DFT results

Within hybrid DFT (HSE06), Sr2TiSnO6 (space group P4/mmm) (under an applied pressure of 8 GPa) is found to have a calculated bandgap of 4.65 eV.
Ag2PbAsI (space group P3m1) (+1.5% biaxial strain in the (0001) plane) was studied in DFT-PBEsol, where its calculated bandgap equals 0.28 eV.
Within RPBE, Cs2HfMgBr6 (space group P-3m1) is found to have a calculated bandgap of 0.40 eV.
Within HSEsol, Ni3In2S2 (space group R-3m) is found to have a calculated bandgap of 0.00 eV.
In4PbTe3 (space group I4/mcm) was studied in PBE0 (remark: doubtful: the k-points may have missed a band edge, or a crossing of bands), where its calculated bandgap equals 0.63 eV.
Within optB88-vdW, In2AlN3 (space group P6_3mc) is found to have a calculated bandgap of 0.41 eV.
Within SCAN, Sc6HgAlC2 (space group P4/mmm) (biaxial ε∥ = -2.25%, (001) plane) is found to have a calculated bandgap of 0.00 eV.
2H-copper gallium oxide (biaxial ε∥ = +2%, (0001) plane) was studied in GW (G0W0 from PBE), where its calculated bandgap equals 1.79 eV. In the lab, unstrained CuGaO2 (delafossite) shows an optical gap of 3.6 eV (direct absorption edge).
TiSiC2 (space group P6_3mc) (uniaxial [0001] strain of +3%, laterally clamped) was studied in PBE0, where its calculated bandgap equals 2.63 eV.
WReTe4 (space group P-6m2) (under an applied pressure of 0.5 GPa) was studied in r²SCAN+rVV10, where its calculated bandgap equals 0.00 eV.
Within PBE0@PBE, Sr2HfZrO6 (space group P4/mmm) (under an applied pressure of 8 GPa) is found to have a calculated bandgap of 6.16 eV.
Within optB88-vdW, Ba2ZrTiO6 (space group Fm-3m) (uniaxial strain ε = -0.5% along [001]) is found to have a calculated bandgap of 2.33 eV. When unstrained Ba2ZrTiO6 (alloy, Pm-3m) is measured, the band gap is 3.3 eV (diffuse reflectance).
Within DFT (LDA), InAlO3 (space group R3c) (biaxial ε∥ = +0.5%, (11-20) plane) is found to have a calculated bandgap of 2.36 eV.
Within DFT-PBEsol, Mg2Co3Cu3C2 (space group P-4m2) (under an applied pressure of 7.5 GPa) is found to have a calculated bandgap of 0.00 eV.
Within mBJ, ScCu2AlO4 (space group P-3m1) (on the lattice of ScCu2GaO4) is found to have a calculated bandgap of 1.99 eV.
Within DFT (LDA), Y2Li2MgSn (space group P-6m2) is found to have a calculated bandgap of 0.00 eV.
In3GaP4 (space group P-43m) was studied in HSEsol, where its calculated bandgap equals 1.36 eV. In experiments on In0.75Ga0.25P (P63mc), the band gap is 1.6 eV (nanostructure, 10 K, photoluminescence assigned to band-to-band emission).
MgAlSe2I (space group P2/m) (strained +1.8% in shear between [001] and [010]) was studied in TPSS, where its calculated bandgap equals 1.26 eV.
Within rSCAN, SnGeSi2O8 (space group Imm2) (uniaxial strain ε = +1.5% along [010]) is found to have a calculated bandgap of 3.39 eV.
Within DFT-PBEsol, cubic sodium niobate is found to have a calculated bandgap of 1.70 eV. In experiments on NaNbO3 (Pm-3m), the band gap is 3.29 eV (cubic perovskite).
NaLiSbNbS6 (space group R3) (uniaxial strain ε = +4.5% along [0001]) was studied in GLLB-SC, where its calculated bandgap equals 1.30 eV.
Zr3Si3N8 (space group R3) (uniaxial strain ε = +1% along [0001]) was studied in PBE0@PBE, where its calculated bandgap equals 4.47 eV.
Within DFT-PBE, Na2RbS3 (space group Amm2) is found to have a calculated bandgap of 1.18 eV.
MgZnO2 (space group P4/mmm) (biaxial ε∥ = +1%, (001) plane) was studied in DFT (r2SCAN), where its calculated bandgap equals 2.20 eV. In the lab, Mg0.5Zn0.5O (alloy) shows a band gap of 4.5 eV (film).
Within WC, AuMn (space group Pm-3m) (same cell size and shape as NiMn) is found to have a calculated bandgap of 0.00 eV. Experimentally, unstrained AuMn (phase not stated) has a band gap of 0 eV (metallic, no gap).
Within HSE06@PBE, rutile tin dioxide (biaxial ε∥ = -1%, (001) plane) is found to have a calculated bandgap of 2.45 eV. In experiments on SnO2 (P42/mnm), the band gap is 3.7 eV (n-type).
Within DFT (r2SCAN), AuCrTe2 (space group P-3m1) (remark: not the ground state) is found to have a calculated bandgap of 0.00 eV.
cesium hexafluorostannate (Cs2SnF6) (space group Fm-3m) was studied in GW (G0W0 from PBEsol), where its calculated bandgap equals 9.80 eV.
Within hybrid DFT (HSE06), HgSrN (space group P4_2/mmc) is found to have a calculated bandgap of 0.00 eV.
Within hybrid DFT (HSE06), rutile titanium dioxide (space group P4_2/mnm) (uniaxial strain ε = -1% along [100]) is found to have a calculated bandgap of 3.40 eV. When unstrained TiO2 (rutile, P42/mnm) is measured, the band gap is 3.02 eV (direct).
Within hybrid DFT (HSE06), 2H-cuprous aluminate (space group P6_3/mmc) is found to have a calculated bandgap of 3.55 eV.
Mg4Hg4S5Se3 (space group R3m) was studied in DFT-PBEsol, where its calculated bandgap equals 0.00 eV.